Compound, Space group, System, Theory, Volume [Å³/atom], lab value
InCuSn, F-43m, -, OFR2, 20.9, -
GaIr2Sc, #225, +1% (110) biaxial strain, r²SCAN, 15.2, -
MoRh2, Cmcm, -, SevenNet-l3i5 (machine-learned potential), 14.8, -
Rh3Ti, #221, uniaxially strained by -3% along [001], PET-OMAD-S (machine-learned potential), 13.6, unstrained Rh3Ti (Pm-3m): volume = 13.96 Å³/atom (diffraction)
GaLa3O, #123, -, r²SCAN, 24.5, -
NbTiVW, #216, -, r2SCAN+D3(BJ), 15.6, -
CsH2NaPd, #107, -1.5% (001) biaxial strain, r²SCAN, 21.9, -
AlFe2Si, #123, -, HSE06, 10.6, -
rhombohedral Al4C3, -, -, PET-OMAD-S (machine-learned potential), 11.5, volume = 11.42 Å³/atom (diffraction)
F6NiZr, #225, -0.75% (001) biaxial strain, AM05, 15.8, -
Ba2H4Pt, #139, -, r²SCAN, 17.5, -
SrRu2Ga3, P6/mmm, -, LDA, 17.5, -
AlCdGaSe3Te, #1, +1.5% (100) biaxial strain, SOGGA, 27.0, -
BaBr6CsSb, #149, -, PBEsol, 44.9, -
HfO4Zr, #59, -, PBEsol, 11.0, -
GaTaO4, Cmmm, +1% uniaxial strain along [010], SevenNet-l3i5 (machine-learned potential), 11.4, -